When Cs2H2Cl3F (Fmm2) is calculated with r2SCAN+rVV10, the mean atomic volume is 27.0 Å³/atom.

We ran DFT-r2SCAN on Cu5Au2Zn2 (C2) and found that its mean atomic volume is 13.3 Å³/atom.

When BaCaYSbO6 (F-43m) is calculated with DFT-r2SCAN, the mean atomic volume is 14.5 Å³/atom.

We ran r2SCAN+U on LiLa2Fe2Po2O12 (P3) and found that its mean atomic volume is 13.8 Å³/atom.

When Ca2RhCu (P21/m) is calculated with DFT-r2SCAN, the mean atomic volume is 22.7 Å³/atom.

When Sr2YAsO6 (Fm-3m) is calculated with DFT-r2SCAN, the mean atomic volume is 13.0 Å³/atom.

When Ti5WAl4 (P4/mmm) is calculated with DFT-r2SCAN, the mean atomic volume is 16.1 Å³/atom.

When Li2DySbS4 (P2/m) is calculated with DFT-r2SCAN, the mean atomic volume is 20.4 Å³/atom.

When BaAu4In2 (I4/mmm) is calculated with DFT-r2SCAN, the mean atomic volume is 22.5 Å³/atom.

When Ba4In2N (I41/amd) is calculated with DFT-r2SCAN, the mean atomic volume is 34.6 Å³/atom.

When NbCo4Cu (F-43m) is calculated with DFT-r2SCAN, the mean atomic volume is 12.2 Å³/atom.

When NaAgZrSe3 (P21/m) is calculated with DFT-r2SCAN, the mean atomic volume is 23.8 Å³/atom.

When Y2Ni3ZnSi4 (P-4m2) is calculated with DFT-r2SCAN, the mean atomic volume is 15.1 Å³/atom.

We ran DFT-r2SCAN on CaLa3 (P4/mmm) and found that its mean atomic volume is 39.4 Å³/atom.

When Rb4IBr3 (Cmmm) is calculated with r2SCAN+rVV10, the mean atomic volume is 42.3 Å³/atom.

When ZnAlF5 (C2/c) is calculated with DFT-r2SCAN, the mean atomic volume is 11.4 Å³/atom.

We ran DFT-r2SCAN on Mg4PbSi (P4/mmm) and found that its mean atomic volume is 23.8 Å³/atom.

We ran DFT-r2SCAN on Y2Ni2Pt5Al (P4/mbm) and found that its mean atomic volume is 16.3 Å³/atom.

We ran r2SCAN+rVV10 on C12H11N3O5 (P21) and found that its mean atomic volume is 9.3 Å³/atom.

Experimentally, FeCu2Al7 (P4/mnc) has a volume of 14.92 Å³/atom (diffraction). When FeCu2Al7 (P4/mnc) is calculated with DFT-r2SCAN, the mean atomic volume is 14.4 Å³/atom.

When CaLa5Se8 (I-4) is calculated with r2SCAN+rVV10, the mean atomic volume is 26.4 Å³/atom.

We ran DFT-r2SCAN on Ca3Pt8As (R3m) and found that its mean atomic volume is 18.9 Å³/atom.

We ran DFT-r2SCAN on BaZn4 (I4/mmm) and found that its mean atomic volume is 22.0 Å³/atom.

When Ti4Nb4Mo (I4/mmm) is calculated with DFT-r2SCAN, the mean atomic volume is 17.3 Å³/atom.

When RbKSiSe3 (C2/m) is calculated with r2SCAN+rVV10, the mean atomic volume is 31.3 Å³/atom.

We ran r2SCAN+rVV10 on InTi3Se6 (R-3) and found that its mean atomic volume is 25.5 Å³/atom.

When La2Mg4NiRu (Amm2) is calculated with DFT-r2SCAN, the mean atomic volume is 22.7 Å³/atom.

We ran r2SCAN+rVV10 on MnUSe4 (P2/m) and found that its mean atomic volume is 25.9 Å³/atom.

When Ba2Cu2CoAmO7 (Pmm2) is calculated with r2SCAN+U, the mean atomic volume is 13.6 Å³/atom.

We ran r2SCAN+rVV10 on Ba2PdSi (R3m) and found that its mean atomic volume is 37.2 Å³/atom.

When Y3Cu4Ga2 (C2/m) is calculated with DFT-r2SCAN, the mean atomic volume is 18.7 Å³/atom.

We ran r2SCAN+U on MnNbO4 (I-4m2) and found that its mean atomic volume is 12.3 Å³/atom.